First-principles data

Formula	Space group	Case	Functional	Remark	Result	experiment
LiYSSe	R3m	-	DFT (PBEsol)	-	ΔEf -1.81 eV atom⁻¹	-
FePd3	R-3m	-	PBEsol+SOC	-	total magnetic moment per atom 1.05 Bohr magnetons per atom	FePd3 (Pm-3m): saturation moment per atom = 1.147 μB (experimental moment per unit cell)
Mg3Zn3S2Se4	Cm	-1% uniaxial deformation along [010]	DFT (r2SCAN)	-	elastic strain energy 0.494 meV atom⁻¹; σ (uniaxial, tension positive) -0.683 GPa	-
α-silicon nitride	P31c	-	r2SCAN+D3(BJ)-ATM	-	⟨ε∞⟩ 4.016; mean long-wavelength refractive index 2.004; double refraction (ne − no) -0.013	refractive index = 2.1 (α, single crystal); Si3N4 (phase not stated): electronic permittivity = 4
Mg2Au4SeS7	P1	-	DFT (r2SCAN)	-	max. Γ phonon freq. (computed cell) 372.9 cm^-1; alloy formation enthalpy from the I41/a parent compounds MgAu2Se4 and MgAu2S4 0.702 meV atom⁻¹	-
GeSiO4	I41md	-2% uniaxial strain along [110]	evGW@r2SCAN	-	computed Eg^dir 6.824 eV	-
WRu3Si4	R3	-	hybrid DFT (HSE06)	-	computed band gap 0.00 eV	-
PdNi2Ga	P4/mmm	(110) in-plane biaxial strain of +1.6%	revTPSS	-	electronic density of states near the Fermi level (within about 0.2 eV) 0.768 states/eV per atom; average Fermi velocity 2.728 10⁵ m/s; spin polarization P close to the Fermi level -60.05 %; largest local spin magnetic moment μ_spin 0.401 μ_B	-
WRu2Ag	Cmcm	-	DFT (r2SCAN)	-	volumetric mass density 13.89 g/cc; ⟨dNN⟩ 2.660 Å; lattice constant a 5.733 Å; unit-cell parameter b 9.321 Å; c 4.418 Å; mean distance between the silver site and the 12 closest atoms 2.770 Å	-
BaAuZnGa2	I-4m2	-	DFT (PBEsol)	-	ΔEf -0.45 eV atom⁻¹	-
ordered Ga0.2Al0.8N	I4/m	+1.5% uniaxial deformation along [001]	GW (G0W0@r2SCAN)	-	computed band gap 5.02 eV	-
B3 magnesium telluride	-	-	PET-OMAD-S (machine-learned potential)	-	Poisson's ratio (Voigt–Reuss–Hill average) 0.397; longitudinal wave velocity of the polycrystalline aggregate 3.726 km/s; shear sound speed (polycrystalline) 1.542 km/s; ΘD (elastic) 161.3 K	-
Ga2Al5P4As3	R3m	at the lattice parameters of Ga2Al5P4Sb3	HISS	-	computed Eg^dir 1.924 eV	-
Ag2CdGeS2Se2	Fmm2	-	DFT (PBEsol)	-	Hill shear modulus 16.14 GPa; Hill Young's modulus EH 44.49 GPa; Poisson's ratio (Voigt–Reuss–Hill average) 0.378; longitudinal wave velocity of the polycrystalline aggregate 3.906 km/s; shear sound speed (polycrystalline) 1.729 km/s; ΘD (elastic) 201.6 K	-
MgNaAgSnS4	I-4	+1.6% uniaxial deformation along [001]	DFT (PBEsol)	without LO-TO splitting	top zone-centre optical mode 343 cm^-1	-
RuBiSe	P21/c	-	hybrid DFT (HSE06)	doubtful: it includes the strain energy of another functional's geometry	ΔEf -0.40 eV atom⁻¹	-
BaSrBiTaO6	R3	-	DFT (PBEsol)	doubtful	harmonic average of the effective mass of holes over crystal directions 0.543 mₑ	-
Ag2ZnSnS3Te	Cm	-	hybrid DFT (HSE06)	-	computed Eg^dir 0.938 eV	-
K2Cd2OSe2	C2/m	-	hybrid DFT (HSE06)	-	computed band gap 2.30 eV	-
RbLi2BiBr3Cl3	P1	+1% (100) biaxial strain, out-of-plane dimension fixed	r2SCAN+D3(BJ)	-	computed Eg^dir 4.066 eV	-
Nb6NiPt	Pm-3	-	DFT (PBEsol)	-	electronic density of states near the Fermi level (within about 0.2 eV) 1.146 states/eV per atom; Hill shear modulus 87.44 GPa; Hill Young's modulus EH 230.4 GPa; elastic stiffness c11 394.1 GPa; elastic stiffness c12 118.2 GPa; elastic stiffness c44 63.90 GPa	-
MgPtZn	Pm	-	HISS	-	electronic density of states near the Fermi level (within about 0.2 eV) 0.240 states/eV per atom	-
RbMgH2F	P4/mmm	-	DFT (PBEsol)	-	bulk modulus B 45 GPa	-
TaNi	P4/nmm	-	MS-PBEl	-	electronic density of states near the Fermi level (within about 0.2 eV) 0.543 states/eV per atom; average Fermi velocity 4.524 10⁵ m/s	-
Lu3CoNi2	P4/mmm	-	DFT (PBEsol)	-	volume per atom 16.9 Å³/atom	-
CdMg2O3	P3m1	-	EV93	-	⟨ε∞⟩ 3.564; mean long-wavelength refractive index 1.888	-
In3Al3Sb2As4	P3m1	(11-20) in-plane biaxial strain of -2%	hybrid DFT (HSE06)	-	computed Eg^dir 0.913 eV; elastic strain energy 8.629 meV atom⁻¹; direction-averaged in-plane stress σip (positive for tension) -2.519 GPa	-
Na4ZnSb2	R-3m	-	DD-RSH-CAM	-	computed band gap 1.46 eV	-
Ge5C	P21	+4.5% axial strain along [010] at fixed cross-section	AM05	-	electronic density of states near the Fermi level (within about 0.4 eV) 0.261 states/eV per atom	-
MgInBr2Cl	P4/mmm	-	DFT (r2SCAN)	-	computed Eg^dir 3.119 eV	-
Ga4AlN3As2	Imm2	-	DFT (r2SCAN)	-	electronic density of states near the Fermi level (within about 0.2 eV) 0.045 states/eV per atom	-
LaAg2Au2	Immm	-	mBEEF	-	ΔEf -0.50 eV atom⁻¹	-